Crystal & Space group & Case & Theory & Remark & Atomic volume [A^3/atom] & observed \\
\hline
TiNb2N3 & P4/mmm & - & r²SCAN & - & 10.4 & - \\
Ag3AuCu2Sn2 & Amm2 & at 15 GPa & GGA-PBEsol & - & 15.3 & - \\
trigonal In$_{2}$GaPSb$_{2}$ & P3m1 & - & rSCAN & - & 29.9 & - \\
HfZr2N3 & I4/mmm & -1.6% uniaxial strain along [001] & SevenNet-0 (machine-learned potential) & - & 12.0 & - \\
orthorhombic Au$_{2}$NiFeF$_{7}$ & Imma & - & PBE+U & - & 14.0 & - \\
Sn & Fm-3m & - & GGA-PBEsol & - & 26.3 & Sn (I41/amd): volume = 27.06 Å³/atom (298 K, diffraction) \\
rhombohedral LuAl$_{2}$GaO$_{6}$ & R3 & - & SevenNet-l3i5 (machine-learned potential) & - & 10.2 & - \\
hexagonal ordered InSe$_{0.5}$S$_{0.5}$ & P$\bar{6}$m2 & - & PET-OMAD-S+D3(BJ) (machine-learned potential) & - & 26.1 & - \\
SnSSe & Cm & +1% biaxial strain in the (001) plane & r2SCAN+D3(BJ) & - & 25.0 & - \\
ScPb2SbO6 & Imm2 & -1.6% biaxial strain in the (100) plane & PET-MAD-S 1.6 (machine-learned potential) & - & 13.3 & - \\
orthorhombic Tm$_{6}$Co$_{2}$Ga & Immm & - & GGA-PBE & - & 23.1 & - \\
VCl2 & C2/m & +2.25% biaxial strain in the (001) plane & PET-OMat-S+D3(BJ) (machine-learned potential) & doubtful: it relaxed to a cell whose proportions differ from the given one's by over 8% & 21.2 & - \\
trigonal ZrSnS$_{3}$Se & P3m1 & (0001) biaxial strain, ε = +0.75% & PET-MAD-S 1.6+D3(BJ) (machine-learned potential) & - & 24.0 & - \\
monoclinic MgPt$_{3}$N$_{3}$F$_{3}$ & Pm & (001) biaxial strain, ε = -2% & DFT-LDA & - & 12.4 & - \\
Hf2TiMoN4 & P4mm & - & GGA-PBE & - & 10.9 & - \\
orthorhombic KScPb$_{2}$O$_{6}$ & Amm2 & - & MACE-MPA-0 (machine-learned potential) & - & 15.8 & - \\
PbSn4Te5 & I4/mmm & +3% uniaxial strain along [100] & rSCAN & - & 33.3 & - \\
rock-salt InN & Fm$\bar{3}$m & - & PBEsol+D3(BJ) & - & 12.2 & InN (P63mc): volume = 15.39 Å³/atom (diffraction) \\
orthorhombic Fe$_{2}$GaO$_{4}$ & Imma & (100) biaxial strain, ε = -0.5% & GGA-PBEsol & - & 10.2 & - \\
trigonal In$_{4}$Te$_{2}$SeS & P3m1 & (0001) biaxial strain, ε = -1% & PBE+D3(BJ) & - & 30.7 & - \\
EuBi3 & P4/mmm & - & GGA-PBEsol & - & 29.8 & - \\
rhombohedral Ga$_{2}$AlBN$_{4}$ & R3m & - & PET-OMat-S (machine-learned potential) & - & 10.0 & - \\
rock-salt GeC & Fm-3m & - & PET-OMat-S (machine-learned potential) & - & 10.5 & - \\
monoclinic ordered Ge$_{0.75}$Sn$_{0.25}$O$_{2}$ & P2/m & - & GGA-PBEsol & - & 10.1 & - \\
hexagonal TiAl$_{3}$C$_{3}$ & P6$_{3}$/mmc & (0001) biaxial strain, ε = +2% & MACE-MPA-0 (machine-learned potential) & - & 11.4 & - \\
CuAu-ordered CuInS2 & P-4m2 & -2% uniaxial strain along [100] & GGA-PBE & - & 21.8 & unstrained CuInS2 (I-42d): volume = 21.20 Å³/atom (diffraction) \\
tetragonal GaAl$_{2}$Sb$_{3}$ & I$\bar{4}$m2 & - & MACE-MPA-0 (machine-learned potential) & - & 29.9 & - \\
rhombohedral SnTiC$_{2}$ & R$\bar{3}$m & (0001) biaxial strain, ε = -1.2% & GGA-PBEsol & - & 11.4 & - \\
rutile GeO2 & P42/mnm & started as Pnnm & GGA-PBEsol & - & 9.4 & volume = 9.21 Å³/atom (diffraction) \\
tetragonal ZnSe & P4/nmm & - & revPBE+D3(BJ) & - & 20.4 & ZnSe (F-43m): volume = 22.76 Å³/atom (diffraction) \\
HgZnTe2 & Pm & - & PET-OMat-S (machine-learned potential) & - & 33.0 & - \\
Ba3Al2Si2 & Immm & -0.5% biaxial strain in the (001) plane & GGA-PBEsol & - & 30.2 & unstrained Ba3Al2Si2 (Immm): volume = 29.86 Å³/atom (diffraction) \\